InCu3O2 in P2 (-1.2% uniaxial strain along [100]) was studied in PBE, where its length of lattice vector a equals 4.595 Å, its lattice parameter b equals 4.413 Å, its c-axis lattice parameter equals 9.758 Å, its mass density equals 5.780 g/cm^3, its mean nearest-neighbour distance equals 1.943 Å and its shortest In nearest-neighbour distance equals 2.421 Å.
brookite TiO2 (-0.8% (010) biaxial strain) was studied in GFN1-xTB (tight binding), where its E_strain equals 0.990 meV atom⁻¹ and its mean biaxial stress (tension positive) equals -2.059 GPa.
FeCoPt2 in P4/mmm, tetragonal was studied in optB88-vdW (remark: doubtful: it includes the strain energy of another functional's geometry), where its formation energy per atom equals -0.1 eV/atom.
CdZn3O4 in R3m, rhombohedral was studied in r²SCAN0, where its computed band gap Eg equals 2.5 eV. As measured, CdZn3O4 (alloy, P63mc) has a band gap of 2.46 eV (film, near-band-edge luminescence).
LiAuCuAl in F-43m, cubic (with the lattice vectors of LiAuAgAl) was studied in PBEsol, where its mean nearest-neighbour distance equals 2.723 Å and its mean distance d_avg of the 8 nearest atoms from the Cu site equals 2.723 Å.
Within PBE, Re3B in Cmcm, orthorhombic is found to have an atomic volume of 13 Å^3/atom. Experimentally, it has a volume of 12.21 Å³/atom (diffraction).
Within PET-OMat-S (machine-learned potential), CoNiPI in P3m1 (remark: without LO-TO splitting) is found to have an ω_max(Γ) of 398 1/cm.
Hg3Al in I4/mmm, tetragonal was studied in PBE, where its formation energy per atom equals 0.2 eV/atom.
A sheet of GaS was studied in PBEsol+D3, where its average electron effective mass equals 0.52 m_e.
A sheet of SnPtS4 (+1.2% biaxial strain in its plane) was studied in PBEsol, where its ionization potential (IP) equals 6.1 eV.
WRu2Co in P4/mmm, tetragonal was studied in MACE-MPA-0 (machine-learned potential), where its lowest zone-center optical phonon frequency (negative if imaginary) equals 123.8 1/cm.
Within PBEsol, ZrSnSi2O8 in Immm (-4.5% biaxial strain in the (001) plane) is found to have a direction-averaged hole mass mh (harmonic mean) of 1.579 m_e, an E_strain of 108.4 meV atom⁻¹ and a mean biaxial stress (tension positive) of -41.61 GPa.
LaYAl2O6 in R32, rhombohedral (+1.6% (0001) biaxial strain, out-of-plane dimension fixed) was studied in PBE, where its computed min. direct gap equals 4.588 eV.
Within PBE+D3(BJ), GeSSe in P3m1 (remark: without LO-TO splitting) is found to have an ω_max(Γ) of 349 1/cm.
Sn7Si5 in Cm, monoclinic was studied in r2SCAN, where its DOS within ~0.4 eV of EF equals 0.059 states/eV per atom.
PtNiGe2 in Pmc21, orthorhombic (uniaxially strained by -1% along [100]) was studied in PET-OMat-S (machine-learned potential), where its atomic volume equals 15 Å^3/atom.
RhRuZn2 in Fm-3m was studied in MACE-MPA-0 (machine-learned potential) (remark: without LO-TO splitting), where its ω_max(Γ) equals 194 1/cm.
Within HSE06@PBE, HfZrCl8 in P2, monoclinic (+0.75% (001) biaxial strain) is found to have a computed min. direct gap of 5.251 eV.
PbZr3C2Ge2 in Cmm2, orthorhombic was studied in r2SCAN, where its length of lattice vector a equals 6.897 Å, its lattice parameter b equals 8.587 Å, its c-axis lattice parameter equals 6.012 Å, its mass density equals 6.064 g/cm^3 and its mean nearest-neighbour distance equals 2.279 Å.
BaSrTa2O6 in Amm2, orthorhombic (P = 16 GPa) was studied in PBE, where its length of lattice vector a equals 7.648 Å, its lattice parameter b equals 3.089 Å, its c-axis lattice parameter equals 10.56 Å, its mass density equals 9.091 g/cm^3, its mean nearest-neighbour distance equals 2.134 Å and its shortest O nearest-neighbour distance equals 1.983 Å.
Within LDA, Na2TiMoO6 in R3, rhombohedral (-3% (0001) biaxial strain) (remark: doubtful) is found to have a direction-averaged hole mass mh (harmonic mean) of 2.178 m_e.
Within PBEsol, CuTi in Pm-3m, cubic (with the lattice vectors of CuZr) is found to have a mean nearest-neighbour distance of 2.790 Å and a mean distance d_avg of the 8 nearest atoms from the Ti site of 2.790 Å.
Within r2SCAN, CaVAsO6 in Cm is found to have a shortest O nearest-neighbour distance of 1.624 Å and a longest O–X distance (X = first-shell neighbor) of 1.955 Å.
Cs2OsCl3Br3 in Fmm2, orthorhombic was studied in r2SCAN, where its DOS within ~0.2 eV of EF equals 0.311 states/eV per atom, its DOS spin polarization near EF equals -99.90 % and its maximum local spin moment equals 1.549 μ_B.